First-principles data

Ca1 Mn4 O7 (space group C2/c, No. 15) / PBE+U / formation energy per atom: -2.10 eV per atom
Hf1 O8 Ti2 Zr1 (space group C222, No. 21) / DFT-r2SCAN (remark: doubtful: it includes the strain energy of another functional's geometry) / formation energy per atom: -3.56 eV per atom
rutile (TiO2), +0.75% biaxial strain in the (001) plane / Buckingham (force field) / energy relative to the unstrained structure: 1.580 meV per atom / mean in-plane normal stress in the tension-positive convention: 3.306 GPa
Au4 Ga6 Rb1 (space group P-6m2, No. 187) / DFT-r2SCAN / calculated density: 9.986 g/cm3 / mean nearest-neighbor separation: 2.752 Å / a-axis lattice constant: 7.677 Å / c-axis length: 4.208 Å / average distance from the Ga site to its first coordination shell: 2.879 Å
Al3 Ga1 N4 (space group P-43m, No. 215), -2% biaxial strain in the (001) plane / DFT-PBE / calculated bandgap: 3.30 eV; vs experiment: Al0.75Ga0.25N (alloy, wurtzite, P63mc): band gap = 5.25 eV (film, 300 K, deep-UV photoluminescence)
La1 Sc1 Si1 (space group I4/mmm, No. 139), on the lattice of LaScGe / PET-OMAD-S (machine-learned potential) (remark: without LO-TO splitting) / maximum zone-center phonon frequency (no LO-TO splitting): 314 cm-1
cubic double perovskite Sr2CrReO6, +1.2% biaxial strain in the (110) plane / DFT-PBEsol (remark: doubtful) / calculated density: 7.239 g/cm3 / mean nearest-neighbor separation: 2.079 Å / minimum distance from Cr to its nearest neighbors: 1.910 Å / maximum first-shell bond length around chromium: 1.938 Å / lattice strain Δd/d0 of the (110) planes: -1.090 %
In4 P3 Sb1 (space group Amm2, No. 38) / GFN1-xTB (tight binding) / volume: 28.2 A^3/atom
Li1 Mg1 (space group P-6m2, No. 187), +1.5% biaxial strain in the (10-10) plane / DFT-r2SCAN / DOS near EF (about ±0.2 eV): 0.429 states/eV per atom / average Fermi velocity: 8.792 10⁵ m/s / energy relative to the unstrained structure: 0.388 meV per atom / mean in-plane normal stress in the tension-positive convention: 0.333 GPa
Ag1 O1 Rb1 (space group I4/mmm, No. 139) / DFT-r2SCAN / average electron effective mass: 0.57 mₑ
Al2O3 (space group R3m), -1.2% uniaxial strain along [0001] / DFT-PBEsol / volume: 9.0 A^3/atom; vs experiment: unstrained Al2O3 (R-3c): volume = 8.47 Å³/atom (diffraction)
matlockite (PbFCl) (space group P4/nmm, No. 129), -1.5% uniaxial strain along [001] / HSE06@PBE / calculated min. direct gap: 4.531 eV; vs experiment: unstrained PbFCl (P4/nmm): optical gap = 4.59 eV (single crystal, transmission edge)
wurtzite MgTe / DFT-HSE06 / calculated min. direct gap: 3.279 eV; vs experiment: band gap = 3.49 eV (β, wurtzite, direct)
N1 Sc1 (space group P6_3/mmc, No. 194), started as P-3m1 / DFT-PBEsol / DOS near EF (about ±0.2 eV): 0.091 states/eV per atom / ΔE relative to the B1 phase: 253.9 meV per atom
Al2 N1 P1 (space group P3m1, No. 156) / MACE-MPA-0+D3(BJ) (machine-learned potential) / elastic stiffness c44: 39.02 GPa / Poisson's ratio (Hill): 0.339 / empirical-model Hv: 6.757 GPa / speed of sound (longitudinal, polycrystalline): 8.137 km/s / shear sound speed (polycrystalline): 4.019 km/s / elastic-constant Debye temperature TD: 546.8 K
C3 Ge1 (space group P-4m2, No. 115) / GW (G₀W₀@PBE) / calculated bandgap: 2.14 eV
Ni2 Pd1 Pt1 (space group Pmm2, No. 25) / SevenNet-0 (machine-learned potential) (remark: without LO-TO splitting) / maximum zone-center phonon frequency (no LO-TO splitting): 220 cm-1
Sb2 Se2 Te1 (space group R-3m, No. 166) / DFT (LDA) / volume: 27.3 A^3/atom; vs experiment: Sb2 Se2 Te1 (R3m): volume = 28.79 Å³/atom (diffraction)
B1 N1 O4 (space group P2_1, No. 4), at 15 GPa / DFT-PBEsol / volume: 7.5 A^3/atom
Al6 Nb1 Ta1 (space group C2/m, No. 12), +2.4% uniaxial strain along [001] / CHGNet 0.3.0 (machine-learned potential) / volume: 16.1 A^3/atom
B1 TaC / DFT-r2SCAN / DOS near EF (about ±0.2 eV): 0.302 states/eV per atom / average Fermi velocity: 10.00 10⁵ m/s
Cd1 O4 Zn3 (space group P-4m2, No. 115) / PET-OMat-S (machine-learned potential) / volume: 13.4 A^3/atom
AlGaO3 (space group R-3), +3% biaxial strain in the (0001) plane / DFT (LDA) (remark: doubtful) / hole eff. mass (directional harmonic avg.): 1.462 mₑ
Ge5STe4 (space group Cm), +2.4% biaxial strain in the (001) plane / DFT (LDA) / calculated min. direct gap: 0.709 eV
AgPtAu2 (space group P-6m2) / DFT-r2SCAN / DOS near EF (about ±0.2 eV): 0.344 states/eV per atom
Ba1 Ca1 O6 Zr2 (space group P4/mmm, No. 123) / DFT (LDA) / calculated density: 5.516 g/cm3 / mean nearest-neighbor separation: 2.201 Å / a-axis lattice constant: 4.095 Å / c-axis length: 8.184 Å / average distance from the Zr site to its 6 nearest neighbors: 2.047 Å
lonsdaleite (C) (space group P63/mmc) / DFT-PBEsol / bulk modulus K: 452 GPa; vs experiment: C (diamond, Fd-3m): bulk modulus = 442 GPa (isothermal)
Mo1 Ru6 W1 (space group P-6m2, No. 187), -0.75% uniaxial strain along [1-100] / DFT-PBE / DOS near EF (about ±0.2 eV): 1.041 states/eV per atom / energy relative to the unstrained structure: 1.156 meV per atom / uniaxial stress (+ tensile, − compressive): -3.349 GPa
S1 Zn1 (space group P3m1, No. 156) / mBJ / calculated bandgap: 3.76 eV; vs experiment: S1 Zn1 (zincblende, F-43m): band gap = 3.54 eV (300 K, direct)
C15 NaPt2 (space group Fd-3m) / vdW-DF-cx (remark: without LO-TO splitting) / maximum zone-center phonon frequency (no LO-TO splitting): 241 cm-1
MgGdEuP2 (space group Cmc21) / PBE+U / a-axis lattice constant: 4.129 Å / lattice parameter b: 15.25 Å / c-axis length: 7.702 Å
Mn2 O9 S3 (space group P6_3/m, No. 176) / PBE+U / volume: 15.6 A^3/atom